Calculated properties

V4AuAlB2 (P-6m2), on the lattice of V4AuAlC2
functional: r²SCAN
D(E) averaged from about 0.2 eV below to about 0.2 eV above EF: 0.405 states/eV per atom
G_VRH: 110.3 GPa
aggregate Young's modulus Y (VRH): 281.8 GPa
C11: 347.5 GPa
C12: 138.0 GPa
C13: 139.9 GPa

LuZrNO2 (Imma)
functional: HSE06
calculated band gap Eg: 1.57 eV

TiNi2Zn (P4/mmm)
functional: BEEF-vdW
remark: without LO-TO splitting
highest Γ-point phonon frequency: 273 cm^-1

Au5Zn4Ge (P4/mmm), at 8 GPa
functional: r²SCAN
D(E) averaged from about 0.2 eV below to about 0.2 eV above EF: 0.214 states/eV per atom

B4P3As (I-42m)
functional: PET-OMat-S (machine-learned potential)
G_VRH: 139.6 GPa
aggregate Young's modulus Y (VRH): 315.7 GPa
C11: 296.2 GPa
C12: 66.58 GPa
C13: 65.37 GPa
C33: 295.2 GPa

Ca3Ti2O7 (Cmc21), under biaxial strain of +0.75% in the (001) plane
functional: r²SCAN
volume per atom: 12.1 Å³ per atom

CdI2-type TiTe2
functional: HSE06+D3(BJ)
D(E) averaged from about 0.2 eV below to about 0.2 eV above EF: 0.272 states/eV per atom
mean Fermi speed: 4.681 10⁵ m/s

TiVGe2 (Pmm2)
functional: PBEsol
lowest zone-center optical phonon frequency (negative if imaginary): 87.69 cm^-1

Ga5N2P2As (C2), ordered variant in Imm2
functional: PBEsol
remark: doubtful: it relaxed to a cell whose proportions differ from the given one's by over 8%
calculated band gap Eg: 0.43 eV

NbWSi3C5 (P3m1)
functional: PBEsol
a: 3.133 angstrom
unit-cell parameter c: 13.52 angstrom
ρ_calc: 6.087 g/cm^3
mean nearest-neighbour (NN) spacing: 1.929 angstrom

Pb4Ga4GeS12 (P-421c), +3.6% biaxial strain in the (001) plane, other dimensions held
functional: r2SCAN+rVV10
strain energy Es: 15.07 meV/atom
mean biaxial stress (tension positive): 2.561 GPa

Mo2IrCo5 (Amm2)
functional: PBEsol
D(E) averaged from about 0.2 eV below to about 0.2 eV above EF: 0.843 states/eV per atom
spin polarisation in the vicinity of the Fermi level: 4.51 %
largest local magnetic moment (spin contribution): 0.552 μ_B

Ru2As3P (Pm)
functional: r²SCAN
calculated minimum direct band gap: 0.965 eV

Sr2In6Si (P-3m1)
functional: PBEsol
formation energy per atom: -0.28 eV per atom

V5Al2C3 (R-3m)
functional: optPBE-vdW
remark: doubtful: it includes the strain energy of another functional's geometry
formation energy per atom: -0.58 eV per atom

MgGa2Se2S2 (C2)
functional: r²SCAN
volume per atom: 23.6 Å³ per atom

ScNbO4 (Cmmm), +1.6% uniaxial strain along [100]
functional: r²SCAN
electron effective mass: 0.85 mₑ

CsAsCl6 (F-43m), in the CsVCl6 lattice
functional: RS-DDH
calculated minimum direct band gap: 4.474 eV

CrS (P63/mmc)
functional: PBEsol+SOC
remark: not the ground state
magnetic moment: 1.80 μB/atom

LaMnSbO6 (P312)
functional: PBEsol
G_VRH: 57.35 GPa
aggregate Young's modulus Y (VRH): 152.5 GPa
C11: 262.4 GPa
C12: 131.3 GPa
C13: 101.8 GPa
C33: 181.9 GPa

Rh5Cu2 (Immm), under uniaxial strain of -1.2% in the [001] direction
functional: r²SCAN
largest Rh–ligand distance in the first coordination shell: 2.686 angstrom
strain averaged over the two transverse directions: 0.389 %

FeNiAs (P-62m)
functional: PBEsol+SOC
D(E) averaged from about 0.2 eV below to about 0.2 eV above EF: 0.806 states/eV per atom
largest local magnetic moment (spin contribution): 1.534 μ_B
maximum absolute site-resolved orbital moment m_orb: 0.049 μ_B

MgCdHg4Zn2Te8 (Cm)
functional: HSE06
calculated minimum direct band gap: 0.739 eV

ScBiSb2S3Te3 (Pm)
functional: HSE06+D3(BJ)
reflectance at 589 nm: 50.41 %
n(589 nm): 5.341
Im(ñ) at 589 nm: 1.695
n(193 nm): 1.021
Im(ñ) at 193 nm: 1.812

K2SnHfSe4 (P-1)
functional: BEEF-vdW
remark: doubtful: it includes the strain energy of another functional's geometry
E_rel (reference: P2/m ordering, 46% unlike pairs): 132.1 meV/atom

B2AsSb (R3m), in the B2PSb lattice
functional: PBEsol
C13: 68.46 GPa
C33: 348.6 GPa
C44: 98.02 GPa
Poisson's ratio νH in the Hill approximation: 0.216
polycrystalline longitudinal sound velocity: 7.015 km s⁻¹
polycrystalline shear wave velocity: 4.220 km s⁻¹

Ir4Cu (I4/m)
functional: r²SCAN
volume per atom: 13.8 Å³ per atom

SrRhCoSnSi (Imm2)
functional: vdW-DF2
volume per atom: 21.7 Å³ per atom

C4H6O2 (P21/c)
functional: r2SCAN+D3(BJ)
remark: doubtful
electron effective mass: 7.85 mₑ

C2H12F6N6Ti (C2/m), +2.4% biaxial strain in the (001) plane
functional: r2SCAN+D3(BJ)
strain energy Es: 2.408 meV/atom
mean biaxial stress (tension positive): 1.634 GPa

Ti2RuNiBi2 (I-42d), -0.8% biaxial strain in the (001) plane
functional: r2SCAN+SOC
reciprocal of the direction-averaged inverse hole effective mass: 0.731 mₑ
strain energy Es: 1.687 meV/atom
mean biaxial stress (tension positive): -1.766 GPa

CaCu5-type YCo5, under uniaxial strain of +0.5% in the [11-20] direction
functional: PBEsol
D(E) averaged from about 0.2 eV below to about 0.2 eV above EF: 1.519 states/eV per atom
spin polarisation in the vicinity of the Fermi level: -78.24 %
largest local magnetic moment (spin contribution): 1.570 μ_B
strain energy Es: 0.156 meV/atom
applied uniaxial stress (σ > 0 for tension): 0.760 GPa
experiment: unstrained YCo5 (P6/mmm): ordered moment 1.77 μB (for Co, the larger of two sites' moments, by polarised neutron diffraction)